Compound; Symmetry; Functional; Result; experiment
YBi₂O₄Cl; P4/mmm; DFT-HSE06; calculated smallest direct band-gap energy Eg,dir 2.77 eV; -
ZrAs₂O₇; C2/c; DFT-r2SCAN; calculated smallest direct band-gap energy Eg,dir 4.48 eV; -
YSBr; Pmmn; rev-vdW-DF2; calculated smallest direct band-gap energy Eg,dir 2.77 eV; -
Cu2ICl; P4/nmm; DFT-HSE06; calculated smallest direct band-gap energy Eg,dir 2.57 eV; -
KZnP; P6₃/mmc; DFT-HSE06; calculated smallest direct band-gap energy Eg,dir 1.76 eV; -
Ag3TeI; R3; DFT-HSE06; calculated smallest direct band-gap energy Eg,dir 1.64 eV; -
Cs₂PdF₆; Fm3̄m; DFT-HSE06; calculated smallest direct band-gap energy Eg,dir 4.66 eV; -
SrSnN₂; I4̄2d; DFT-HSE06; calculated smallest direct band-gap energy Eg,dir 2.18 eV; -
TlInO₂Cl₂; P2/c; DFT-HSE06; calculated smallest direct band-gap energy Eg,dir 2.68 eV; -
Cu2SnO3; C2/m; DFT-HSE06; "calculated smallest direct band-gap energy Eg,dir 0.74 eV; calculated Eg^SOC 0.72 eV"; -
LaCd₃P₃; Pnma; DFT-r2SCAN; calculated smallest direct band-gap energy Eg,dir 0.79 eV; -
ZrNCl; R-3m; DFT-HSE06; calculated smallest direct band-gap energy Eg,dir 3.17 eV; smallest direct gap 3.4 eV (at an unstated temperature, by optical absorption)
Na₂PbF₆; Immm; DFT-HSE06; calculated smallest direct band-gap energy Eg,dir 4.39 eV; -
ottemannite Sn₂S₃; -; HSE06+D3; "calculated smallest direct band-gap energy Eg,dir 1.06 eV; volumetric mass density 4.98 g/cm³; energy above the lowest-energy combination of other phases 2 meV atom⁻¹"; density 4.806 g/cm³ (ottemannite, calculated from X-ray cell)
TaON; P2₁3; DFT-HSE06; calculated smallest direct band-gap energy Eg,dir 3.65 eV; TaON (C2/m): smallest direct gap 2.59 eV (powder, optical)
Sn₂OS; P4/nmm; HSE06+D3; "calculated smallest direct band-gap energy Eg,dir 1.80 eV; volumetric mass density 5.73 g/cm³"; -
CsBaAs; F4̄3m; DFT-HSE06; calculated smallest direct band-gap energy Eg,dir 1.63 eV; -
TaReO₆; R3; DFT-HSE06; calculated smallest direct band-gap energy Eg,dir 2.73 eV; -
Ga₂TeS₂; I4₁md; DFT-HSE06; calculated smallest direct band-gap energy Eg,dir 3.12 eV; -
RbPbSnTe2Cl; Pmn21; DFT-HSE06; "calculated smallest direct band-gap energy Eg,dir 1.21 eV; volumetric mass density 5.41 g/cm³"; -
Ca2NCl; R-3m; DFT-r2SCAN; calculated smallest direct band-gap energy Eg,dir 2.71 eV; -
USb₂O₆; C2/m; DFT-HSE06; calculated smallest direct band-gap energy Eg,dir 2.60 eV; -
KBa₃SbO₆; R3̄c; DFT-r2SCAN; calculated smallest direct band-gap energy Eg,dir 3.48 eV; -
CsNa₂YCl₆; P2₁; r2SCAN+rVV10; calculated smallest direct band-gap energy Eg,dir 5.67 eV; -
LaPtSb; F4̄3m; DFT-HSE06; calculated smallest direct band-gap energy Eg,dir 0.78 eV; -
CsZnInF₆; Imma; DFT-HSE06; calculated smallest direct band-gap energy Eg,dir 5.43 eV; -
Ac2SbO2; Cmce; DFT-HSE06; calculated smallest direct band-gap energy Eg,dir 1.34 eV; -
Ag₂ZnSiO₄; I4̄; DFT-HSE06; calculated smallest direct band-gap energy Eg,dir 2.52 eV; -
CsMgF3; Pm-3m; DFT-HSE06; calculated smallest direct band-gap energy Eg,dir 9.09 eV; -
fluorite-type PbF₂; -; HSE06+D3; "calculated smallest direct band-gap energy Eg,dir 5.86 eV; volumetric mass density 7.91 g/cm³; energy above the lowest-energy combination of other phases -197 meV atom⁻¹"; band gap 5.0 eV (cubic), density 7.79 g/cm³ (fluorite, single crystal, 300 K, X-ray density)
TlVO₂(TeO₃); Pna2₁; DFT-r2SCAN; calculated smallest direct band-gap energy Eg,dir 2.65 eV; -
RbLaO₂; R3̄m; DFT-HSE06; calculated smallest direct band-gap energy Eg,dir 4.86 eV; -